Pb₄NiIr (space group P4/mmm) by hybrid DFT (HSE06) => bulk modulus 81 GPa
CuAuSrSi₂ (space group I4̄m2), +1.6% [001] uniaxial strain by DFT (r2SCAN) (remark: without LO-TO splitting) => highest zone-center phonon 343 cm-1
Cs2Li2Cd2Se3S (space group C2) by HISS+SOC => theoretical smallest direct gap 3.038 eV
Pd₃B₂ (space group R3̄c) by DFT (r2SCAN) => volume 11.9 Å³/atom
Ag₂PdCa₃ (space group P4/mmm) by TM => volume 23.4 Å³/atom
MgGeN2 (space group R3m), -0.5% uniaxial strain along [0001] by AM05 (remark: doubtful: the gap is so narrow that the bands may be crossed or inverted) => theoretical band gap 0.08 eV [expt.: MgGeN2 (Pna21): band gap = 4.28 eV (film, optical transmittance)]
InIr₂Ti (space group P4/mmm) by HISS+SOC => density of states within about 0.2 eV of the Fermi level 0.308 states/eV per atom, mean Fermi velocity 6.058 10⁵ m/s
Ni₂Co₃Ru (space group P3m1) by DFT (PBEsol) => formation energy 0.09 eV/atom